Relaxed structures from a DFT study of Se on O's site in YOF (R-3m)

They can include metastable forms and reference structures, such as a clean host or a free molecule. Learned potentials proposed many of the starting structures, and made any amorphous part.

A periodic cell (F44O43SeY44, charge +2), relaxed in r2SCAN:
132
Lattice="-1.8981 -1.0959 12.5995 -11.3886 2.1917 -6.2998 3.7962 -10.9587 -6.2998" pbc="T T T"
Se -7.232 -7.522 -9.292
O -5.392 -7.486 -8.878
O -7.577 -4.367 -8.557
Y -3.725 -8.773 -8.069
Y -5.646 -5.367 -8.046
Y -7.896 -9.109 -7.449
F -1.897 -9.848 -6.996
F -3.818 -6.581 -7.004
F -9.498 -3.333 -6.977
F -7.677 -6.752 -6.748
F -3.821 -8.789 -5.652
F -5.713 -5.451 -5.651
F -0.054 -8.735 -5.616
F -9.492 -5.468 -5.573
F -1.909 -5.47 -5.626
F -7.599 -2.197 -5.617
F -9.786 1.291 -5.414
F -7.648 -8.87 -5.325
Y 1.689 -9.772 -4.668
Y -1.968 -9.853 -4.582
Y -3.794 -6.558 -4.591
Y -0.023 -6.551 -4.562
Y -7.573 -0.019 -4.552
Y -5.683 -9.886 -4.499
Y -7.594 -6.539 -4.494
Y -9.472 -3.325 -4.545
Y -5.686 -3.276 -4.543
O -5.676 -7.658 -4.026
O -1.915 -7.667 -4.023
O 1.878 -7.677 -4.009
O -7.567 -4.363 -3.966
O -3.808 -4.38 -4.009
O -9.487 -1.108 -3.991
O -5.721 -1.09 -3.99
O 1.884 -10.052 -2.369
O -5.685 -9.872 -2.286
O -1.921 -9.861 -2.302
O -3.763 -6.558 -2.307
O 0.026 -6.618 -2.283
O -9.493 -3.283 -2.273
O -1.9 -3.303 -2.267
O -11.48 0.02 -2.292
O -7.618 0.036 -2.278
O -3.813 -0.009 -2.291
O -7.584 -6.556 -2.249
O -5.655 -3.248 -2.244
Y -1.885 -7.674 -1.752
Y -5.641 -7.639 -1.799
Y 1.935 -7.708 -1.731
Y -9.492 -7.644 -1.721
Y -7.574 -4.356 -1.696
Y -3.782 -4.388 -1.729
Y -0.001 -4.423 -1.725
Y -9.488 -1.112 -1.725
Y -5.699 -1.079 -1.711
Y -1.918 -1.117 -1.706
F -7.493 -8.766 -0.783
F -3.766 -8.775 -0.705
F 0.08 -8.835 -0.715
F -5.681 -5.451 -0.707
F -1.884 -5.497 -0.665
F -7.633 -2.137 -0.701
F -9.577 1.219 -0.704
F -9.481 -5.476 -0.647
F -0.017 -2.246 -0.636
F -3.68 -2.099 -0.573
F -9.489 -7.781 0.584
F -5.526 -7.58 0.585
F -0.046 -10.961 0.746
F -1.843 -7.701 0.66
F -3.797 -4.351 0.671
F 0.021 -4.417 0.721
F -7.569 -4.293 0.661
F -5.731 -1.105 0.667
F -9.529 -1.04 0.678
F -1.603 -0.931 0.976
Y -7.254 -8.613 1.424
Y -3.702 -8.769 1.703
Y 0.023 -8.778 1.745
Y -9.477 -5.488 1.732
Y -1.894 -5.531 1.73
Y -5.642 -5.389 1.711
Y -0.006 -2.374 1.734
Y -7.62 -2.185 1.745
Y -11.407 -2.215 1.755
Y -3.818 -2.192 1.754
O -5.592 -9.876 2.167
O -7.512 -6.463 2.152
O -3.873 0.012 2.242
O -1.88 -9.864 2.308
O 1.886 -9.874 2.326
O -3.781 -6.577 2.285
O 0.003 -6.588 2.316
O -9.502 -3.302 2.293
O -1.92 -3.347 2.283
O -5.704 -3.236 2.315
O -7.605 -0.006 2.302
O -11.42 -0.047 2.361
O -3.791 -8.771 3.988
O 0.006 -8.773 4.035
O -1.91 -5.516 4.019
O -5.679 -5.443 3.999
O -11.401 -2.218 4.038
O -7.639 -2.173 4.042
O -3.798 -2.198 3.991
Y -1.898 -9.86 4.548
Y -3.887 -0.021 4.545
Y -3.804 -6.593 4.56
Y 0.002 -6.587 4.586
Y -1.973 -3.387 4.565
Y -9.513 -3.287 4.586
Y -5.713 -3.26 4.585
Y -11.407 -0.03 4.576
Y -7.602 0.005 4.587
F -0.098 -10.995 5.633
F -1.912 -7.685 5.618
F -7.568 -4.355 5.622
F -3.818 -4.381 5.618
F -0.016 -4.361 5.6
F -5.68 -1.108 5.59
F -9.615 -1.023 5.716
F -2.15 -1.226 5.786
F -0.017 -6.575 6.992
F -5.69 -3.263 7.008
F -1.905 -3.335 7.03
F -7.532 -0.04 6.954
Y -3.807 -4.398 8.055
Y -5.702 -1.105 8.053
Y -1.971 -1.137 8.19
O -1.916 -5.499 8.622
O -3.823 -2.222 8.659
O -1.924 -1.102 10.402

A periodic cell (F22O21SeY22, charge +6), relaxed in r2SCAN with forces of up to 0.14 eV/Å left:
66
Lattice="7.5924 -6.5752 0 -7.5924 -2.1917 6.2998 -1.8981 -7.6711 -6.2998" pbc="T T T"
F 0.061 -8.747 -5.651
Y 3.523 -13.203 -4.791
Y -1.896 -9.916 -4.59
Y 1.943 -9.859 -4.612
F -1.913 -7.632 -4.575
O 3.959 -10.952 -4.449
O 0.041 -10.904 -4.062
O 1.908 -14.195 -3.86
O 1.921 -7.674 -3.843
Se -1.9 -5.363 -3.454
O -3.255 -6.288 -2.596
O -0.566 -6.293 -2.579
O 5.667 -10.479 -2.514
O -0.027 -13.069 -2.336
O 2.012 -9.956 -2.303
O -1.86 -9.724 -2.343
O -5.782 -9.854 -2.217
Y -3.828 -10.889 -1.75
Y 0.023 -10.907 -1.831
Y -5.895 -7.72 -1.664
Y 2.167 -7.781 -1.631
Y 0.135 -4.333 -1.503
Y 3.681 -10.965 -1.426
Y -1.877 -7.764 -1.401
F 4.062 -8.843 -0.893
F -3.868 -8.491 -0.88
F -1.909 -12.021 -0.768
F 0.138 -8.505 -0.81
F 1.661 -5.709 -0.764
F -0.164 -2.211 -0.752
F 1.989 -12.207 -0.686
F -5.659 -12.047 -0.655
F -0.178 -15.144 -0.596
F -1.934 -5.534 -0.486
F 0.034 -10.773 0.533
F -3.777 -10.665 0.611
F 3.671 -4.493 0.576
F -5.632 -7.759 0.728
F 2.082 -7.73 0.712
F 5.568 -7.625 0.681
F 0.036 -4.316 0.725
F -1.893 -7.835 0.795
F -3.859 -4.289 0.766
Y -1.883 -11.7 1.407
Y -7.331 -8.871 1.555
Y -5.725 -5.46 1.739
Y 1.879 -5.462 1.732
Y 3.787 -8.767 1.85
Y 0.093 -8.722 1.769
Y -1.922 -5.42 1.784
Y -3.766 -8.681 1.863
O -7.744 -6.566 1.999
O -0.002 -6.534 2.224
O 1.887 -9.903 2.338
O -3.824 -6.508 2.285
O -1.884 -3.223 2.311
O -1.848 -9.868 2.449
O 0.072 -8.672 4.005
O -5.753 -5.515 4.03
O -1.912 -5.4 3.995
O -3.717 -8.651 4.107
Y -0.011 -6.468 4.426
Y -3.772 -6.455 4.542
Y -1.803 -9.613 4.639
Y -5.726 -3.306 4.568
F -1.708 -7.518 5.65

A periodic cell (F44O43SeY44, charge +6), relaxed in r2SCAN:
132
Lattice="-1.8981 -1.0959 12.5995 -11.3886 2.1917 -6.2998 3.7962 -10.9587 -6.2998" pbc="T T T"
F -7.595 -8.758 -10.83
Se -7.585 -6.486 -9.723
O -6.244 -7.42 -8.854
O -7.586 -5.004 -8.794
Y -3.557 -8.885 -7.918
Y -5.526 -5.427 -7.801
Y -7.584 -8.895 -7.698
F -3.931 -6.753 -7.087
F -9.225 -3.338 -7.112
F -1.842 -9.904 -6.945
F -7.573 -6.592 -6.792
F -1.953 -5.55 -5.681
F -3.729 -8.776 -5.561
F -0.056 -8.791 -5.619
F -9.551 -5.411 -5.594
F -5.591 -5.414 -5.592
F -7.554 -2.113 -5.581
F -9.399 1.091 -5.582
F -7.586 -8.841 -5.525
Y 1.625 -9.946 -4.776
Y -0.013 -6.538 -4.61
Y -5.691 -9.838 -4.483
Y -1.944 -9.844 -4.488
Y -3.758 -6.572 -4.519
Y -7.552 -6.543 -4.52
Y -9.454 -3.274 -4.515
Y -5.671 -3.264 -4.506
Y -7.548 -0.029 -4.489
O 2.043 -7.678 -4.293
O -1.846 -7.651 -3.971
O -5.668 -7.641 -4.015
O -7.57 -4.367 -4.017
O -3.771 -4.382 -3.984
O -9.49 -1.095 -3.966
O -5.661 -1.092 -3.941
O 2.457 -9.597 -2.547
O -7.57 -6.557 -2.289
O -3.776 -6.572 -2.282
O 0.06 -6.573 -2.292
O -5.673 -3.299 -2.274
O -1.876 -3.288 -2.298
O -11.388 0.141 -2.343
O -1.941 -9.853 -2.23
O -5.76 -9.795 -2.227
O -9.458 -3.296 -2.245
O -7.552 -0.023 -2.25
O -3.739 0.028 -2.228
Y -9.486 -7.643 -1.899
Y -0.021 -4.342 -1.774
Y -1.903 -1.131 -1.759
Y -5.668 -7.613 -1.749
Y -1.921 -7.649 -1.724
Y -7.542 -4.366 -1.744
Y -3.766 -4.377 -1.723
Y -9.456 -1.107 -1.712
Y -5.643 -1.127 -1.679
Y 1.749 -7.589 -1.499
F 0.158 -8.929 -0.796
F -3.782 -8.732 -0.656
F -9.494 -5.623 -0.667
F -5.692 -5.482 -0.651
F -1.868 -5.479 -0.686
F -3.801 -2.22 -0.666
F -7.561 -2.142 -0.65
F -9.406 1.305 -0.746
F -7.803 -8.68 -0.615
F -0.017 -2.128 -0.645
F -1.81 -7.707 0.644
F 0.119 -4.4 0.6
F -0.052 -10.971 0.713
F -5.652 -7.713 0.663
F -3.8 -4.389 0.714
F -7.601 -4.279 0.65
F -2.003 -1.076 0.686
F -9.496 -1.016 0.681
F -5.648 -1.063 0.792
Y -7.312 -8.862 1.524
Y -9.492 -5.128 1.467
Y -0.009 -8.754 1.735
Y -5.666 -5.466 1.697
Y -1.886 -5.494 1.699
Y 0.025 -2.316 1.674
Y -3.812 -2.245 1.747
Y -11.439 -2.097 1.725
Y -3.72 -8.763 1.752
Y -7.558 -2.109 1.764
O -7.734 -6.605 2.02
O 1.913 -9.838 2.218
O -1.884 -9.863 2.299
O -3.786 -6.583 2.269
O 0.01 -6.53 2.279
O -5.718 -3.319 2.301
O -1.858 -3.301 2.26
O -11.412 0.029 2.313
O -5.682 -9.821 2.443
O -9.498 -3.23 2.396
O -7.619 0.041 2.356
O -3.784 0.028 2.445
O -3.717 -8.766 4.049
O 0.015 -8.731 3.953
O -5.719 -5.534 4.002
O -1.899 -5.468 3.986
O -3.833 -2.238 4.018
O -11.438 -2.125 4.019
O -7.574 -2.123 4.041
Y -1.834 -9.837 4.549
Y -3.735 -6.573 4.545
Y -0.009 -6.544 4.517
Y -1.906 -3.309 4.534
Y -5.723 -3.306 4.562
Y -9.5 -3.011 4.646
Y -11.459 0.05 4.552
Y -7.642 0.07 4.632
Y -4.012 -0.125 4.672
F -7.839 -4.451 5.432
F 0 -4.28 5.55
F -1.973 -0.885 5.528
F -1.83 -7.651 5.639
F -3.8 -4.409 5.596
F -9.514 -1.023 5.624
F 0.181 -10.811 5.687
F -5.747 -1.122 5.66
F 0.038 -6.418 6.92
F -5.802 -3.366 6.909
F -1.898 -3.195 6.917
F -7.645 0.023 7.044
Y -3.828 -4.391 7.995
Y -1.961 -1.107 8.042
Y -5.705 -1.098 8.079
O -1.911 -5.474 8.54
O -3.844 -2.234 8.565
O -1.955 -1.078 10.261

A periodic cell (F22O21SeY22, charge +6), relaxed in r2SCAN with forces of up to 0.26 eV/Å left:
66
Lattice="7.5924 -6.5752 0 -7.5924 -2.1917 6.2998 -1.8981 -7.6711 -6.2998" pbc="T T T"
F -0.071 -8.81 -5.61
Y 3.613 -13.006 -4.815
Y 1.828 -9.846 -4.56
Y -1.894 -9.957 -4.481
O 1.962 -14.127 -3.982
O 0.01 -10.965 -3.952
O 3.697 -10.943 -4.02
O 1.845 -7.613 -3.919
O -1.377 -7.361 -3.491
Se -1.564 -5.655 -2.995
O 5.796 -9.926 -2.354
O -0.01 -13.155 -2.278
O -1.933 -9.947 -2.255
O -5.65 -9.808 -2.337
O 1.901 -9.793 -2.254
F -3.712 -6.642 -2.219
Y -5.761 -7.666 -1.769
Y -3.873 -11.038 -1.727
Y 0.024 -11.025 -1.71
Y 3.715 -10.777 -1.738
Y 2.06 -7.685 -1.64
Y 0.201 -4.011 -1.43
Y -2 -8.064 -1.333
O -1.179 -5.904 -1.347
F -7.56 -8.794 -0.865
F 1.756 -5.513 -0.851
F 2.006 -12.034 -0.812
F -1.94 -12.081 -0.659
F -5.758 -12.029 -0.702
F 0.014 -8.751 -0.669
F 3.941 -8.739 -0.673
F -3.929 -8.746 -0.59
F -0.03 -2.037 -0.599
F -3.553 -4.543 0.494
F 3.694 -4.385 0.584
F -1.809 -14.348 0.74
F -3.869 -10.921 0.711
F 1.993 -7.602 0.666
F -5.78 -7.524 0.667
F 0.038 -11.255 0.82
F -1.901 -7.635 0.792
F 0 -4.348 0.756
F -1.652 -0.916 0.957
Y -7.341 -8.934 1.284
Y -2.047 -11.905 1.608
Y -5.478 -5.368 1.608
Y 0.086 -8.746 1.736
Y 3.914 -8.674 1.731
Y -3.801 -8.737 1.812
Y -1.854 -5.496 1.812
Y 1.889 -5.485 1.765
O 2.039 -9.817 2.152
O -1.89 -9.847 2.25
O -3.781 -6.57 2.288
O 0.035 -6.584 2.289
O -1.89 -3.306 2.297
O -7.643 -7.231 2.758
O 0.048 -8.786 3.944
O -5.7 -5.402 3.863
O -3.755 -8.774 4.037
O -1.913 -5.506 4.013
Y -5.621 -3.242 4.424
Y -1.823 -9.808 4.505
Y -3.812 -6.554 4.517
Y -0.008 -6.575 4.526
F -1.884 -7.674 5.574

A periodic cell (F44O43SeY44, charge +6), relaxed in r2SCAN:
132
Lattice="-1.8981 -1.0959 12.5995 -11.3886 2.1917 -6.2998 3.7962 -10.9587 -6.2998" pbc="T T T"
O -7.097 -8.403 -9.819
Se -7.261 -6.694 -9.313
O -7.483 -4.448 -8.645
Y -3.597 -8.895 -7.972
Y -7.681 -9.168 -7.713
O -6.909 -6.979 -7.66
Y -5.47 -5.126 -7.713
F -3.964 -6.694 -7.176
F -9.453 -3.279 -7.051
F -1.854 -9.871 -6.979
F -9.223 -5.578 -5.803
F -0.042 -8.739 -5.661
F -2.009 -5.536 -5.721
F -3.774 -8.777 -5.631
F -7.605 -8.715 -5.578
F -5.742 -5.472 -5.574
F -7.575 -2.215 -5.619
F -9.607 1.03 -5.615
Y 1.701 -9.74 -4.755
Y -0.11 -6.514 -4.629
Y -9.41 -3.337 -4.567
Y -5.666 -9.865 -4.535
Y -1.94 -9.853 -4.535
Y -7.568 -6.577 -4.459
Y -3.788 -6.584 -4.549
Y -5.666 -3.254 -4.481
Y -7.541 -0.097 -4.532
O -5.673 -7.675 -4.01
O -1.909 -7.673 -4.004
O 1.789 -7.634 -4.011
O -3.801 -4.394 -4.033
O -9.445 -1.161 -3.999
O -5.668 -1.1 -3.972
O -7.542 -4.393 -3.947
O -5.697 -9.876 -2.305
O -1.941 -9.857 -2.257
O -7.575 -6.585 -2.257
O -3.782 -6.566 -2.308
O -0.06 -6.506 -2.311
O -9.452 -3.336 -2.288
O -1.918 -3.27 -2.341
O -11.393 -0.091 -2.346
O -3.775 0.01 -2.292
F 1.956 -9.927 -2.24
O -5.64 -3.269 -2.232
O -7.544 -0.081 -2.235
Y -9.492 -7.667 -1.773
Y -5.645 -7.655 -1.78
Y -0.052 -4.322 -1.791
Y -1.89 -1.103 -1.779
Y -1.931 -7.655 -1.733
Y 1.735 -7.458 -1.734
Y -7.543 -4.404 -1.707
Y -3.758 -4.382 -1.747
Y -9.435 -1.207 -1.733
Y -5.619 -1.119 -1.675
F -7.557 -8.812 -0.833
F 0.107 -8.771 -0.801
F -9.447 1.257 -0.821
F -3.855 -8.739 -0.651
F -9.503 -5.503 -0.655
F -5.658 -5.453 -0.68
F -1.899 -5.464 -0.689
F -0.057 -2.224 -0.69
F -7.581 -2.349 -0.573
F -3.643 -2.105 -0.583
F -1.842 -7.722 0.635
F -9.489 -1.004 0.615
F 0.001 -10.94 0.66
F -9.392 -7.74 0.748
F -5.758 -7.571 0.704
F -3.762 -4.356 0.68
F 0.063 -4.431 0.653
F -5.658 -1.054 0.709
F -7.588 -4.755 0.947
F -1.585 -0.912 0.989
Y -7.316 -8.975 1.301
Y -9.674 -5.296 1.614
Y -3.723 -8.79 1.718
Y 0.023 -8.799 1.711
Y -1.838 -5.54 1.67
Y -5.497 -5.369 1.668
Y 0.027 -2.427 1.68
Y -11.445 -2.141 1.665
Y -7.574 -2.15 1.744
Y -3.748 -2.149 1.741
O -3.745 -6.605 2.238
O 0.087 -6.623 2.216
O -1.889 -3.347 2.249
O -9.525 -3.248 2.244
O -11.404 0.023 2.241
O -1.875 -9.865 2.265
O 1.912 -9.853 2.294
O -5.65 -3.228 2.257
O -7.595 -0.001 2.302
O -3.758 0.096 2.341
O -5.721 -9.894 2.355
O -7.604 -7.236 2.762
O -1.867 -5.536 3.943
O -5.654 -5.415 3.93
O -11.413 -2.189 3.949
O -3.76 -8.797 3.985
O 0.018 -8.781 3.984
O -7.605 -2.183 3.999
O -3.773 -2.161 3.994
Y -1.861 -9.86 4.52
Y -3.736 -6.606 4.509
Y 0.022 -6.601 4.509
Y -1.935 -3.404 4.532
Y -9.511 -3.197 4.548
Y -5.655 -3.204 4.542
Y -11.411 -0.033 4.474
Y -7.633 0.007 4.589
Y -3.936 -0.028 4.616
F -3.791 -4.417 5.549
F 0.005 -10.942 5.635
F -1.893 -7.665 5.589
F 0.002 -4.402 5.574
F -9.548 -1.095 5.629
F -5.706 -1.086 5.606
F -1.981 -1.112 5.627
F -7.561 -4.23 5.673
F -1.914 -3.266 6.93
F -0.046 -6.553 6.95
F -5.662 -3.265 6.963
F -7.629 -0.007 7.004
Y -3.832 -4.359 7.984
Y -5.695 -1.106 8.04
Y -1.945 -1.097 8.069
O -1.944 -5.459 8.524
O -3.801 -2.182 8.586
O -1.911 -1.095 10.311

A periodic cell (F22O21SeY22, charge +6), relaxed in HSE06 with forces of up to 0.12 eV/Å left:
66
Lattice="7.5924 -6.5752 0 -7.5924 -2.1917 6.2998 -1.8981 -7.6711 -6.2998" pbc="T T T"
F -0.071 -8.803 -5.589
Y 3.595 -13.001 -4.819
Y -1.902 -9.974 -4.477
Y 1.824 -9.839 -4.545
O 1.953 -14.125 -3.979
O 0.006 -10.973 -3.95
O 3.681 -10.94 -4.021
O 1.857 -7.61 -3.916
O -1.376 -7.347 -3.48
Se -1.567 -5.668 -3.003
O 5.793 -9.929 -2.365
O -0.012 -13.161 -2.28
O -1.932 -9.946 -2.256
O -5.65 -9.806 -2.338
O 1.906 -9.788 -2.253
F -3.708 -6.651 -2.223
Y -5.758 -7.667 -1.771
Y -3.871 -11.039 -1.732
Y 0.024 -11.029 -1.721
Y 3.715 -10.776 -1.748
Y 2.071 -7.68 -1.649
O -1.183 -5.907 -1.369
Y 0.194 -4.02 -1.446
Y -1.985 -8.063 -1.337
F 1.749 -5.513 -0.87
F 2.007 -12.03 -0.822
F -7.548 -8.801 -0.848
F -1.941 -12.081 -0.651
F -5.752 -12.025 -0.708
F 0.015 -8.747 -0.672
F 3.943 -8.74 -0.683
F -3.907 -8.74 -0.594
F -0.026 -2.053 -0.609
F -3.557 -4.542 0.489
F 3.69 -4.384 0.587
F -3.867 -10.916 0.722
F 1.996 -7.595 0.661
F -5.789 -7.52 0.676
F -0.009 -4.348 0.741
F -1.816 -14.352 0.75
F 0.033 -11.263 0.839
F -1.9 -7.632 0.776
F -1.645 -0.911 0.98
Y -7.336 -8.936 1.297
Y -2.06 -11.898 1.613
Y -5.473 -5.36 1.61
Y 0.089 -8.738 1.743
Y 3.917 -8.666 1.742
Y -3.799 -8.729 1.819
Y -1.861 -5.498 1.821
Y 1.884 -5.489 1.773
O -1.891 -9.84 2.249
O 2.046 -9.81 2.157
O -3.78 -6.565 2.294
O 0.03 -6.581 2.3
O -1.895 -3.316 2.307
O -7.661 -7.255 2.761
O 0.057 -8.781 3.939
O -5.704 -5.398 3.859
O -3.742 -8.77 4.031
O -1.913 -5.508 4.014
Y -5.614 -3.244 4.412
Y -1.811 -9.814 4.489
Y -3.815 -6.553 4.511
Y -0.006 -6.577 4.53
F -1.886 -7.681 5.583

A periodic cell (F22O21SeY22, charge +5, net moment 1 μB), relaxed in HSE06 with forces of up to 0.16 eV/Å left:
66
Lattice="7.5924 -6.5752 0 -7.5924 -2.1917 6.2998 -1.8981 -7.6711 -6.2998" pbc="T T T"
F -0.089 -8.652 -5.507
Y 3.628 -13.072 -4.902
Y -1.92 -9.942 -4.511
Y 1.844 -9.835 -4.538
O 2.006 -14.129 -3.974
O 3.75 -11.064 -3.975
O -0.025 -10.961 -4.013
O 1.809 -7.537 -3.899
O -2.089 -7.514 -3.61
Se -1.552 -5.876 -3.143
O 0.015 -13.15 -2.307
O -1.902 -9.981 -2.25
O -5.648 -9.794 -2.322
O 1.894 -9.783 -2.304
O 5.742 -9.891 -2.234
Y -5.722 -7.647 -1.785
O -0.558 -6.329 -1.81
Y -3.858 -11.028 -1.702
Y 0.032 -11.02 -1.73
Y 3.718 -10.789 -1.721
Y 5.761 -7.64 -1.746
F -3.67 -6.558 -1.706
Y 1.997 -7.661 -1.648
Y 0.189 -4.064 -1.586
Y -1.981 -8.108 -1.336
F 1.912 -11.972 -0.751
F -7.506 -8.738 -0.841
F 1.812 -5.46 -0.8
F 0.023 -8.77 -0.654
F 3.816 -8.749 -0.665
F -1.918 -12.106 -0.605
F -5.74 -11.969 -0.643
F -3.843 -8.91 -0.568
F 0.082 -2.093 -0.628
F -3.567 -4.516 0.536
F -1.851 -14.442 0.63
F -5.618 -7.569 0.589
F -0.123 -4.385 0.644
F 3.716 -4.354 0.603
F 1.964 -7.589 0.701
F 5.808 -7.604 0.726
F 0.012 -11.034 0.761
F -1.907 -7.593 0.77
F -3.837 -10.988 0.85
Y -7.294 -8.724 1.305
Y -1.925 -11.943 1.715
Y -5.592 -5.412 1.69
Y 0.083 -8.749 1.777
Y 3.883 -8.71 1.751
Y 1.879 -5.474 1.75
Y -3.776 -8.754 1.854
Y -1.894 -5.478 1.855
O 2.015 -9.831 2.214
O -1.867 -9.846 2.301
O -3.808 -6.576 2.322
O 0.017 -6.555 2.302
O -1.893 -3.288 2.336
O -7.563 -6.718 2.414
O -5.641 -5.368 3.945
O 0.054 -8.763 3.987
O -1.92 -5.487 4.036
O -3.769 -8.791 4.056
Y -3.816 -6.558 4.53
Y 0.002 -6.557 4.52
Y -5.619 -3.224 4.479
F -1.918 -7.659 5.518

A periodic cell (F22O21SeY22, charge +4), relaxed in HSE06:
66
Lattice="7.5924 -6.5752 0 -7.5924 -2.1917 6.2998 -1.8981 -7.6711 -6.2998" pbc="T T T"
F -0.305 -8.584 -5.351
Y 3.551 -13.074 -4.89
Y -1.883 -10.053 -4.567
Y 1.895 -9.819 -4.518
O 3.804 -11.056 -3.969
O 0.059 -10.979 -3.992
O 1.878 -7.598 -3.974
Se -1.93 -5.886 -3.178
O -3.307 -6.927 -2.611
O -0.508 -6.843 -2.571
O 0.013 -13.171 -2.306
O -5.655 -9.847 -2.329
O -1.868 -9.849 -2.332
O 1.981 -9.801 -2.268
O 5.702 -9.704 -2.285
Y 0.082 -11.019 -1.759
Y -5.707 -7.701 -1.819
Y -3.829 -10.989 -1.741
Y 1.989 -7.681 -1.704
Y -0.029 -4.207 -1.682
Y 3.87 -10.768 -1.642
Y -1.882 -8.021 -1.254
F 2.14 -12.143 -0.966
F 1.662 -5.569 -0.882
F -7.453 -8.788 -0.765
F -1.885 -11.96 -0.713
F 0.033 -2.18 -0.674
F -5.813 -11.933 -0.585
F -3.844 -8.787 -0.613
F 0.082 -8.776 -0.621
F 3.905 -8.67 -0.619
F -1.926 -5.557 -0.534
F -1.867 -14.27 0.448
F -5.667 -7.562 0.63
F 3.672 -4.37 0.574
F 0.103 -11.055 0.651
F 1.941 -7.638 0.693
F 0.027 -4.364 0.688
F -3.853 -4.338 0.682
F -3.799 -10.986 0.765
F -1.897 -7.719 0.87
F -1.56 -0.913 0.893
Y -7.37 -8.673 1.446
Y -1.878 -11.951 1.68
Y 1.855 -5.501 1.736
Y -3.782 -8.766 1.818
Y 3.814 -8.773 1.761
Y 0.079 -8.733 1.806
Y -1.94 -5.482 1.775
Y -5.674 -5.439 1.755
O -1.837 -9.843 2.274
O 1.931 -9.839 2.319
O -7.641 -6.655 2.349
O -3.833 -6.569 2.3
O -0.017 -6.538 2.283
O 3.806 -6.518 2.263
O -1.898 -3.315 2.288
O -3.794 -8.771 4.019
O 0.044 -8.713 4.023
O -1.967 -5.455 4.038
O -5.737 -5.442 3.986
Y -1.833 -9.78 4.532
Y -3.861 -6.549 4.511
Y -0.022 -6.516 4.519
Y -5.678 -3.26 4.54
F -1.981 -7.655 5.524

A periodic cell (F22O21SeY22, charge +3, net moment 1 μB), relaxed in HSE06:
66
Lattice="7.5924 -6.5752 0 -7.5924 -2.1917 6.2998 -1.8981 -7.6711 -6.2998" pbc="T T T"
F -0.303 -8.568 -5.333
Y 3.514 -13.032 -4.87
Y 1.885 -9.814 -4.549
O 0.028 -10.99 -4.009
O 3.734 -10.956 -4.049
Se -1.949 -6.14 -3.11
O -3.664 -6.647 -2.508
O -1.871 -9.783 -2.361
O -0.071 -6.652 -2.411
O 0.007 -13.172 -2.317
O -5.654 -9.826 -2.332
O 1.946 -9.808 -2.279
O 5.705 -9.798 -2.274
Y 0.063 -11.006 -1.763
Y -5.706 -7.676 -1.833
Y 5.744 -7.648 -1.758
Y 0.002 -4.316 -1.759
Y -3.82 -10.96 -1.739
Y 3.831 -10.858 -1.713
Y 1.954 -7.664 -1.734
Y -1.83 -7.962 -1.258
F 2.009 -12.09 -0.847
F 1.805 -5.513 -0.772
F -1.865 -11.978 -0.736
F -7.47 -8.778 -0.74
F -3.786 -8.752 -0.65
F 0.036 -2.207 -0.679
F -5.816 -11.905 -0.601
F 0.059 -8.804 -0.616
F 3.908 -8.684 -0.632
F -1.974 -5.614 -0.502
F -1.895 -14.293 0.52
F -5.612 -7.602 0.61
F 3.681 -4.32 0.573
F -3.76 -10.95 0.686
F 0.071 -10.989 0.665
F 1.899 -7.675 0.676
F -0.011 -4.392 0.665
F -3.843 -4.328 0.665
F -1.865 -7.756 0.879
F -1.583 -0.902 0.914
Y -7.314 -8.659 1.497
Y -1.887 -12.042 1.711
Y 3.805 -8.771 1.74
Y 1.829 -5.508 1.711
Y -5.669 -5.432 1.716
Y 0.008 -2.379 1.698
Y -3.745 -8.792 1.8
Y 0.064 -8.776 1.818
Y -1.937 -5.479 1.784
O 3.762 -6.529 2.215
O -1.842 -9.898 2.311
O -5.653 -9.822 2.266
O 1.937 -9.842 2.327
O -7.56 -6.593 2.258
O -3.815 -6.575 2.284
O -0.026 -6.557 2.3
O -1.898 -3.31 2.288
O -3.792 -8.777 4.002
O 0.032 -8.734 4.037
O -5.721 -5.455 3.975
O -1.96 -5.446 4.053
Y -3.857 -6.565 4.499
Y -0.019 -6.531 4.537
Y -5.683 -3.269 4.541
F -1.985 -7.673 5.532

A periodic cell (F22O21SeY22, charge +2), relaxed in HSE06 with forces of up to 0.16 eV/Å left:
66
Lattice="7.5924 -6.5752 0 -7.5924 -2.1917 6.2998 -1.8981 -7.6711 -6.2998" pbc="T T T"
F 0.068 -9.078 -5.689
Y 3.427 -12.879 -4.541
Y 1.817 -9.798 -4.515
Se -1.926 -7.638 -4.37
O 3.719 -10.842 -3.972
O 1.957 -7.632 -4
O -0.127 -11.091 -3.866
O -1.911 -8.931 -3.08
O -5.694 -9.864 -2.283
O 5.699 -9.874 -2.327
O 1.848 -9.835 -2.297
O -3.845 -6.514 -2.289
O 0.015 -6.53 -2.31
O 0.032 -13.25 -2.185
Y 0.036 -4.368 -1.797
Y -3.932 -11.054 -1.661
Y 0.148 -11.052 -1.666
Y 3.791 -10.885 -1.718
Y -5.655 -7.715 -1.74
Y 1.891 -7.662 -1.71
Y 5.679 -7.696 -1.698
Y -1.898 -7.427 -1.491
F -1.889 -11.598 -0.936
F -3.571 -8.88 -0.78
F -0.212 -8.858 -0.76
F 0.023 -2.298 -0.77
F -5.644 -12.073 -0.726
F 1.936 -12.002 -0.657
F 3.675 -8.802 -0.715
F 1.926 -5.525 -0.682
F -1.942 -5.378 -0.656
F -7.539 -8.84 -0.552
F -1.924 -14.029 0.612
F -5.48 -7.646 0.598
F -0.005 -4.618 0.626
F -1.976 -1.545 0.57
F -3.808 -10.968 0.716
F 0.031 -10.961 0.713
F 1.798 -7.726 0.672
F 3.606 -4.267 0.718
F -1.883 -7.62 0.754
F -3.748 -4.365 0.769
Y -0.018 -2.591 1.455
Y -7.236 -8.532 1.71
Y -1.899 -12.009 1.762
Y -3.711 -8.793 1.783
Y 0.022 -8.808 1.794
Y 3.826 -8.805 1.762
Y 1.822 -5.584 1.808
Y -5.61 -5.401 1.769
Y -1.91 -5.558 1.881
O -1.865 -9.86 2.315
O 1.918 -9.848 2.336
O 3.741 -6.599 2.272
O -7.501 -6.49 2.271
O -3.788 -6.603 2.35
O -0.011 -6.634 2.386
O -1.815 -3.413 2.441
O -3.779 -8.805 4.018
O -5.654 -5.485 4.016
O -0.003 -8.799 4.078
O -1.886 -5.587 4.127
Y 0.011 -6.656 4.626
Y -3.823 -6.632 4.594
Y -5.686 -3.31 4.596
F -1.983 -7.771 5.79
